Computed values

Crystal; Space group; Method; Remark; Result; experiment
alpha-PbO2-type ZnF2; -; DFT-HSE06; -; computed direct band gap 6.30 eV; ZnF2 (P42/mnm): band gap = 7.0 eV
GaInCu2S4; I-42m, No. 121; DFT-HSE06; -; "computed direct band gap 1.45 eV; computed band gap in the presence of spin-orbit coupling 1.44 eV; volumetric mass density 4.53 g cm⁻³; E_hull (compound itself excluded from the hull) 4 meV/atom"; -
Y2S3; R-3m, No. 166; DFT-HSE06; -; computed direct band gap 3.63 eV; Y2S3 (monoclinic, P21/m): band gap = 2.58 eV
YLa3O6; R-3, No. 148; DFT-HSE06; -; computed direct band gap 5.41 eV; -
chalcopyrite GaCuTe2; -; DFT-HSE06; -; "computed direct band gap 1.33 eV; volumetric mass density 5.83 g cm⁻³; E_hull (compound itself excluded from the hull) -73 meV/atom"; band gap = 1.24 eV (chalcopyrite), density = 5.99 g/cm³ (chalcopyrite)
SrLaMgRuO6; Pc; DFT-HSE06; -; "computed direct band gap 2.74 eV; computed band gap in the presence of spin-orbit coupling 2.72 eV"; -
α-Nd2S3; -; DFT-HSE06; 4f levels left out; computed direct band gap 1.50 eV; Nd2S3 (γ, Th3P4-defect structure, I-43d): band gap = 2.5 eV
V3IrO9; C2/c, No. 15; DFT-HSE06; -; computed direct band gap 1.71 eV; -
WPb2O5; C2/m, No. 12; DFT-HSE06; -; "computed direct band gap 4.29 eV; computed band gap in the presence of spin-orbit coupling 3.88 eV"; "optical gap = 3.9 eV (at an unstated temperature, by ultraviolet and visible reflectance, on a powder); WPb2O5 (C2/c): band gap = 3.4 eV (powder, UV/Vis reflectance edge)"
SnK2Sb2Se6; P-3, No. 147; DFT-HSE06; -; "computed direct band gap 1.66 eV; computed band gap in the presence of spin-orbit coupling 1.22 eV"; -
La2CaTe4; P2/m, No. 10; DFT-HSE06; -; "computed direct band gap 1.35 eV; computed band gap in the presence of spin-orbit coupling 1.09 eV"; -
ZrP2O6F2; P-3m1; DFT-HSE06; -; "computed direct band gap 6.01 eV; computed band gap in the presence of spin-orbit coupling 6.01 eV"; -
ScInS3; Cmc21; DFT-r2SCAN; -; computed direct band gap 2.18 eV; -
rhombohedral GeTe; -; DFT-HSE06; -; "computed direct band gap 0.97 eV; computed band gap in the presence of spin-orbit coupling 0.63 eV"; optical gap = 0.5 eV
MgNaN; P4/nmm, No. 129; DFT-HSE06; -; computed direct band gap 1.90 eV; -
beta-NaFeO2-type CdGeN2; -; DFT-HSE06; -; "computed direct band gap 2.30 eV; computed band gap in the presence of spin-orbit coupling 2.30 eV; volumetric mass density 6.77 g cm⁻³; E_hull (compound itself excluded from the hull) 59 meV/atom"; -